DFT results

K3TaNb2O9 (Cm) / PBE (remark: doubtful) / mh* (harmonic average over directions) 1.506 m₀
Al2PSb (R3m) / PBE+D3(BJ) / lowest optical phonon frequency at Γ (imaginary shown as negative) 69.65 1/cm
HfMoS5 (I4mm) / PBE / E_f -0.47 eV per atom
Li4Sc3Mn3O12 (F222) / PBE+U / volume 10.7 Å3/atom
LaAl2ScO6 (P3m1) / WC (remark: doubtful) / mh* (harmonic average over directions) 1.348 m₀
Pd2GeSi (Pmn2_1), uniaxial strain ∥ [010]: +1% / PBE / DOS within ~0.2 eV of EF 0.261 states/eV per atom / energy difference ΔE with respect to the unstrained lattice 0.523 meV atom⁻¹ / axial stress under uniaxial loading (tensile positive) 1.137 GPa
WMoS4 (P-6m2), +1% biaxial strain in the (0001) plane / PBE+D3(BJ) / energy difference ΔE with respect to the unstrained lattice 2.902 meV atom⁻¹ / average in-plane normal stress (+ tensile, − compressive) 2.830 GPa
Ca3H2I4 (I4/mmm), at 1.5 GPa / r2SCAN / (V − V0)/V0 -8.137 %
Na2Bi2SO3 (Imm2), 2 GPa / PBE / volume 19.6 Å3/atom
CuPt (P-6m2) / PBEsol / Fermi velocity averaged over the Fermi surface 7.297 10⁵ m/s
In5AlP5As (P3m1) / PBEsol / average electron effective mass 0.05 m₀
Ti3CN2 (C2/m), -1% equibiaxial strain in (001) / GFN1-xTB (tight binding) / energy difference ΔE with respect to the unstrained lattice 2.350 meV atom⁻¹ / average in-plane normal stress (+ tensile, − compressive) -4.536 GPa
MgBi (P-6m2), -2% equibiaxial strain in (0001) / PBEsol (remark: doubtful) / energy difference ΔE with respect to the unstrained lattice 3.417 meV atom⁻¹
Ti3NbSi8 (C222) / LDA / DOS within ~0.4 eV of EF 0.277 states/eV per atom
Mg8Pt3Ni3Si2 (R32) / PBE / E_f -0.49 eV per atom
W2SSe3 (P-6m2), ordered, space group P-6m2, 20% unlike pairs / HSE06@PBE / computed energy gap 0.96 eV
β-YPS, +2.25% shear, axes [010] and [100] / PBEsol (remark: doubtful) / mh* (harmonic average over directions) 2.618 m₀
InGa5PAs5 (Cm), +3% equibiaxial strain in (010) / PBE / volume 25.3 Å3/atom
SiSSe (P3m1), +2.25% shear strain between [1-100] and [0001] / GW (G0W0@PBE) / computed direct band gap 2.253 eV
Ag3Cu3Sn2 (R3m) / PBE / DOS within ~0.2 eV of EF 0.240 states/eV per atom
Ba2CrMnO6 (P-3m1), +2% biaxial strain in the (0001) plane / PW91 / DOS within ~0.2 eV of EF 0.494 states/eV per atom / electron spin polarization in an energy window around EF 78.93 % / largest atomic spin magnetic moment 2.178 μ_B
MoPtS4 (P-6m2), uniaxial strain ∥ [11-20]: +0.8% / PBE / DOS within ~0.2 eV of EF 0.532 states/eV per atom
cubic SrNbO3, same cell size and shape as BaNbO3 / r2SCAN / mean nearest-neighbour distance 2.219 angstrom / average Sr-site bond length (12 nearest neighbors) 2.899 angstrom
Sn2ZrTiO6 (P4mm) / SevenNet-0 (machine-learned potential) / E_f -2.38 eV per atom
SnGe4STe4 (R3m), +1.6% biaxial strain in the (0001) plane / rev-vdW-DF2 / volume 27.5 Å3/atom
KMnZr2F11 (P-1) / PBE+U / unit-cell parameter a 5.848 angstrom / lattice constant b 5.915 angstrom / c-axis length 7.868 angstrom
CaAu2Cd (Fm-3m), same cell size and shape as CaPd2Cd / PBEsol / elastic stiffness constant C44 61.19 GPa / Hill-averaged Poisson ratio 0.391
LaCu2Si2 (I4/mmm) / PET-OMat-S (machine-learned potential) / volume 17.1 Å3/atom
LaYGeI2, 2D sheet, biaxial strain ε∥ = -1.5% / PBE / mean nearest-neighbour distance 3.072 angstrom / distance between the outermost atomic planes 7.412 angstrom / minimum first-shell coordination distance d_min of Y 2.933 angstrom / longest Y–X distance (X = first-shell neighbor) 3.174 angstrom
Cd7S4Se3 (R3m) / PET-MAD-S 1.6+D3(BJ) (machine-learned potential) / lowest optical phonon frequency at Γ (imaginary shown as negative) 19.05 1/cm
Hf2ZrTaO8 (Pmm2), (001)-plane biaxial strain: +1%, cell clamped out of plane / MACE-MPA-0 (machine-learned potential) / energy difference ΔE with respect to the unstrained lattice 4.222 meV atom⁻¹ / average in-plane normal stress (+ tensile, − compressive) 5.882 GPa
zinc-blende aluminium arsenide, 2 GPa / MACE-MPA-0 (machine-learned potential) / volume 22.9 Å3/atom [measured: AlAs (F-43m) at ambient pressure: volume = 22.67 Å³/atom (diffraction)]